PBEsol+SOC predicts that delta-tungsten monocarbide has a DOS within ~0.2 eV of E_F of 0.156 states/eV per atom and a mean magnitude of the group velocity on the Fermi surface of 4.730 10⁵ m/s.
PET-OMat-S (machine-learned potential) gives InGaO3 (R32) (-1% biaxial strain parallel to (0001)) a cell volume per atom of 12 Å³/atom. Experimentally, unstrained InGaO3 (P63/mmc) has a volume of 11.42 Å³/atom (diffraction).
PBE predicts that AuAgZn6 (R-3m) (at 5 GPa) has a ΔV/V_0 of -4.877 %.
PBE predicts that ordered PbTi0.5Zr0.5O3 (P4/mmm) has a calculated density of 7.938 g/cc, a nearest-neighbor distance averaged over all atoms of 2.163 Å, a cell length a of 4.094 Å, a c-axis lattice parameter of 8.107 Å and an avg. NN distance at the Zr site (6 neighbors) of 2.073 Å.
PBEsol predicts that Sc2Ti2O7 (C2/m) ((010)-plane biaxial strain: +1.5%, cell clamped out of plane) (remark: doubtful) has a harmonic average of the effective mass of holes over crystal directions of 1.556 m0.
r2SCAN gives ordered Hg0.5Zn0.5S (P6_3mc) an average electron effective mass of 0.11 m0.
Stillinger-Weber (force field) predicts that ordered HgS0.8Se0.2 (R3m) has a polycrystalline shear modulus in the Voigt-Reuss-Hill approximation of 22.98 GPa, an E_Hill of 61.64 GPa, a stiffness matrix element C11 of 97.40 GPa, a stiffness matrix element C12 of 51.00 GPa, a stiffness matrix element C13 of 46.10 GPa and a stiffness matrix element C33 of 101.7 GPa.
modified Tersoff (force field) gives Si (Ia-3) a ΔE vs. the cubic diamond phase of 200.8 meV/atom.
PBE+D3(BJ) predicts that ZrReS4 (P-6m2) has an E_f of -0.9 eV per atom.
PET-OMat-S (machine-learned potential) predicts that ordered Si0.5Ge0.125Sn0.375 (Cm) has an E_f of 0.1 eV per atom.
PBEsol gives Cr3MnSe4 (P2/m) (+1.2% uniaxial strain along [100]) a magnetic moment of 0.1 Bohr magnetons per atom.
PBE+D3(BJ) gives SnSSe (P6_3mc) (+0.8% biaxial strain parallel to (0001)) a cell volume per atom of 24 Å³/atom.
PBE gives CuCr4AlTe8 (F-43m) (+2.4% [110] uniaxial strain) a magnetic moment of 0.9 Bohr magnetons per atom.
LDA gives HfZr2CN2 (C2/c) (remark: doubtful: it includes the strain energy of another functional's geometry) a configurational energy (Imm2 ordering taken as zero) of -1.236 meV/atom.
SevenNet-0+D3(BJ) (machine-learned potential) gives ordered BeZn0.5Cd1.5S3 (P1) (remark: without LO-TO splitting) a highest optical phonon frequency at Γ of 527 1/cm.
HSE06 gives Sr2SnTiO6 (P4/mmm) (at 12 GPa) a calculated band gap of 4.7 eV.
vdW-DF2 gives WNbSe2Te2 (P3m1) a DOS within ~0.2 eV of E_F of 0.565 states/eV per atom.
PBEsol gives alpha-cesium fluorosulfinate (Pnma) (-2% biaxial strain parallel to (001)) a harmonic average of the effective mass of holes over crystal directions of 8.222 m0, an energy relative to the unstrained structure of 1.548 meV/atom and a mean in-plane normal stress in the tension-positive convention of -0.489 GPa.
PET-OMat-S+D3(BJ) (machine-learned potential) predicts that 1T-VCl2 (P-3m1) (remark: not the ground state) has a compression modulus of 19 GPa. In the lab, it shows a bulk modulus of 22.5 GPa.
rev-vdW-DF2 predicts that TaNF (P3m1) has an E_f of -1.6 eV per atom.
PBE+U gives PbMnF5 (C2/c) a magnetic moment of 0.0 Bohr magnetons per atom.
RPBE predicts that TiWO5 (Amm2) (-3.6% biaxial strain in the (001) plane, other dimensions held) has a DOS within ~0.2 eV of E_F of 0.090 states/eV per atom.
LDA predicts that Au2HgSnTe4 (I-42m) (at 1 GPa) has a calculated band gap of 0.0 eV.
MACE-MPA-0 (machine-learned potential) predicts that ordered Ge0.9375Si0.0625 (Pm) (-1.5% [010] uniaxial strain) has an energy relative to the unstrained structure of 1.921 meV/atom and an axial stress under uniaxial loading (tensile positive) of -1.790 GPa.